1. CaB2S4 [Cccm, no. 66]: LAK average volume per atom 18 Å^3/atom
2. Cs4RbKBi2 [P-62m]: MACE-MPA-0 (machine-learned potential) average volume per atom 57 Å^3/atom
3. Na2MgZrSeS3 [Pm, no. 6]: DFT (r2SCAN) average volume per atom 21 Å^3/atom
4. BNH5Br [Cmc2_1, no. 36]: rev-vdW-DF2 average volume per atom 11 Å^3/atom
5. SrSi4O9 [C2, no. 5]: r2SCAN+rVV10 average volume per atom 11 Å^3/atom
6. In3Ga4P6As [R3m, no. 160], +3% (0001) biaxial strain: PET-OMAD-S (machine-learned potential) average volume per atom 24 Å^3/atom
7. CuAl2-type dichromium boride, -2% (001) biaxial strain: MACE-MPA-0 (machine-learned potential) average volume per atom 9 Å^3/atom [experimental value: unstrained Cr2B (I4/mcm): volume = 9.67 Å³/atom (diffraction)]
8. Fe3Pt2PdNi6 [Pmm2]: SevenNet-l3i5 (machine-learned potential) average volume per atom 12 Å^3/atom
9. Zr6Ge2N [P-31m, no. 162]: DFT (r2SCAN) average volume per atom 20 Å^3/atom
10. W4Fe [I4/m, no. 87]: DFT (r2SCAN) average volume per atom 15 Å^3/atom
11. Sr5CaCd4 [P4/mmm, no. 123], +1% (001) biaxial strain: DFT (PBEsol) average volume per atom 35 Å^3/atom
12. In4GaP3As2 [Imm2, no. 44], -1% (001) biaxial strain: DFT (PBEsol) average volume per atom 25 Å^3/atom
13. MoW5Ir4Ni2 [Cm, no. 8], -2.4% (001) biaxial strain: DFT (r2SCAN) average volume per atom 14 Å^3/atom
14. Zn2Gd [Fd-3m, no. 227]: PET-OMat-S (machine-learned potential) average volume per atom 20 Å^3/atom
15. Sc6HfZr [Pmm2]: DFT (r2SCAN) average volume per atom 24 Å^3/atom
16. Ta2ReS2Se4 [P3m1, no. 156]: rev-vdW-DF2 average volume per atom 21 Å^3/atom
17. Cd5S4Se [I4/m], -1% uniaxial strain along [001]: MACE-MPA-0 (machine-learned potential) average volume per atom 21 Å^3/atom
18. CdTl4P4Se [R3m, no. 160], under uniaxial strain of +3.6% in the [1-100] direction: DFT (r2SCAN) average volume per atom 28 Å^3/atom
19. LaZnGeI [R-3m, no. 166], +2.4% (0001) biaxial strain: r2SCAN+D3(BJ) average volume per atom 30 Å^3/atom
20. Ba2BiTaO6 [R-3, no. 148], at a pressure of 6 GPa: DFT (PBEsol) average volume per atom 15 Å^3/atom
21. TiV2Co [Immm, no. 71]: DFT (PBEsol) average volume per atom 13 Å^3/atom
22. Li2TlGaSe4 [Ama2, no. 40]: PET-OMAD-S (machine-learned potential) average volume per atom 25 Å^3/atom
23. BaYAlO4 [I4mm, no. 107]: DFT (PBEsol) average volume per atom 13 Å^3/atom
24. Sr2Pt4Si3 [I-4m2], -3% biaxial strain in the (100) plane: DFT (LDA) average volume per atom 18 Å^3/atom
25. Pd6CuAuIn2 [P-1, no. 2]: DFT (PBEsol) average volume per atom 15 Å^3/atom
26. carbon dioxide (CO2) [Pbcn, no. 60]: DFT (LDA) average volume per atom 12 Å^3/atom [experimental value: CO2 (Pa-3): volume = 14.82 Å³/atom (150 K, diffraction)]
27. RuCu3Ga5 [I-4m2, no. 119], at a pressure of 10 GPa: DFT (PBEsol) average volume per atom 14 Å^3/atom
28. TiIn2AlO6 [R3, no. 146]: CHGNet 0.3.0 (machine-learned potential) average volume per atom 11 Å^3/atom
29. Pb4Zn4Se7Te [P3m1, no. 156]: DFT (r2SCAN) average volume per atom 30 Å^3/atom
30. Ti2Co2Cu2InAl [P-4m2, no. 115]: DFT (r2SCAN) average volume per atom 13 Å^3/atom
31. Bi4Ga4Se8TeS3 [Pm, no. 6]: rev-vdW-DF2 average volume per atom 27 Å^3/atom
32. SrCd4Mg [P4/mmm, no. 123]: HISS average volume per atom 25 Å^3/atom